Computed values

Within PBEsol, the (100) facet of HfGeO4 (space group Cmmm) (6.5 Å film) is found to have an E_vac − E_VBM of 8.12 eV. Within PBEsol, the (10-10) surface of wurtzite AlN (space group P63mc) (5.4 Å film) is found to have an E_vac − E_VBM of 5.76 eV. Experimentally, AlN (P63mc) has an ionisation energy of 9.5 eV (air-exposed epitaxial film, unchanged after sputter and anneal, synchrotron ARUPS). The (11-20) facet of GaBNP (space group R3m) (6.4 Å film) was studied in PBE+D4, where its E_vac − E_VBM equals 5.27 eV. Within HSE06@PBE, the (010) surface of ottemannite Sn2S3 (space group Pnma) (5.7 Å film) is found to have an E_vac − E_VBM of 6.41 eV. Measurements on Sn2S3 (Pnma) find an ionisation energy of 4.66 eV (single crystal, 300 K, XPS). A sheet of Cd2HgCl6 (space group C2/m) (1 layer) was studied in PBEsol+D3(BJ), where its E_vac − E_VBM equals 7.71 eV. Within PBEsol, the (11-20) surface of MgCd3Te4 (space group R3m) (11.5 Å film) is found to have an E_vac − E_VBM of 5.38 eV. Within LDA, the (11-20) facet of HgMg3S2Se2 (space group P3m1) (8.3 Å film) is found to have an E_vac − E_VBM of 6.11 eV. The (11-20) surface of In2PSb (space group P3m1) (8.9 Å film) was studied in r2SCAN+rVV10, where its E_vac − E_VBM equals 5.18 eV. The (11-20) facet of SrAlGeH (space group P3m1) (8.5 Å film) was studied in PBEsol, where its E_vac − E_VBM equals 4.01 eV. The (110) facet of Cs2PtH3F3 (space group Fmm2) (9.3 Å film) was studied in r2SCAN, where its E_vac − E_VBM equals 5.75 eV. Within LAK, the (010) facet of Al4P2AsSb (space group Cm) (10.1 Å film) is found to have an E_vac − E_VBM of 5.50 eV. Within PBE+D2, a 2D slab of CdI2-type MgBr2 (4 layers) is found to have an E_vac − E_VBM of 7.28 eV. The (0001) facet of Li3Bi intermetallic (space group P63/mmc) (16.9 Å film) was studied in HSE06, where its E_vac − E_VBM equals 3.26 eV. In experiments on Li3Bi (Fm-3m), the ionisation energy is 3.6 eV (photoemissive threshold). Within PBEsol, the (110) facet of antifluorite Mg2Sn (4.8 Å film) is found to have an E_vac − E_VBM of 3.84 eV. The (11-20) surface of In5P2As3 (space group R3m) (8.5 Å film) was studied in PBEsol, where its E_vac − E_VBM equals 5.04 eV. Within r2SCAN, the (110) facet of double perovskite Ba2YTaO6 (space group Fm-3m) (6.0 Å film) is found to have an E_vac − E_VBM of 5.16 eV. Within WC, the (11-20) facet of w-BN (space group P63mc) (3.8 Å film) is found to have an E_vac − E_VBM of 6.26 eV. Within r2SCAN, the (001) facet of B1 RbF (23.0 Å film) is found to have an E_vac − E_VBM of 6.06 eV. The (11-20) surface of InGa2As2Sb (space group P3m1) (6.4 Å film) was studied in LDA, where its E_vac − E_VBM equals 5.15 eV. The (110) facet of double perovskite Ba2YNbO6 (6.0 Å film) was studied in PBE, where its E_vac − E_VBM equals 5.01 eV. The (110) surface of zinc-blende BP (space group F-43m) (16.0 Å film) was studied in HSE06, where its E_vac − E_VBM equals 5.94 eV. Within AM05, the (010) facet of magnesium tin oxide (MgSnO2) (space group P21/m) (5.3 Å film) is found to have an E_vac − E_VBM of 4.19 eV. Within r2SCAN, the (100) surface of CsCNS (space group Pnma) (8.2 Å film) is found to have an E_vac − E_VBM of 5.68 eV. A 2D slab of vanadium molybdenum oxide (V2MoO8) (space group Cm) (2 layers) was studied in B3LYP (remark: doubtful), where its E_vac − E_VBM equals 9.68 eV. Within RPBE+D3, the (10-10) surface of wurtzite ZnTe (space group P63mc) (3.8 Å film) is found to have an E_vac − E_VBM of 5.31 eV. Measurements on ZnTe (cubic) find an ionisation energy of 5.76 eV (298 K, photoelectric threshold). The (11-20) surface of wurtzite GaAs (space group P63mc) (6.0 Å film) was studied in PBE+D4, where its E_vac − E_VBM equals 5.28 eV. Experiment gives GaAs (phase not stated) an ionisation energy of 5.47 eV (photothreshold). Within PBE, the (100) surface of In5N4As (space group Imm2) (7.3 Å film) is found to have an E_vac − E_VBM of 4.99 eV. Within SCAN, a sheet of MoTeSe (remark: doubtful) is found to have an E_vac − E_VBM of 5.30 eV. The (110) facet of cubic InN (3.6 Å film) was studied in PBE+D3(BJ), where its E_vac − E_VBM equals 5.44 eV. Within HSE06@PBE, the (110) facet of NaAlAsI (space group Fmmm) (8.8 Å film) is found to have an E_vac − E_VBM of 4.73 eV. The (001) facet of TiO2(B) (12.5 Å film) was studied in r2SCAN, where its E_vac − E_VBM equals 7.22 eV. Measurements on TiO2 (P42/mnm) find an ionisation energy of 7.36 eV (single crystal, (001) face, photoelectron spectroscopy). The (10-10) facet of wurtzite HgTe (16.0 Å film) was studied in PBE+D3(BJ), where its E_vac − E_VBM equals 4.80 eV. In the lab, HgTe (F-43m) shows an ionisation energy of 5.5 eV (photoelectric threshold).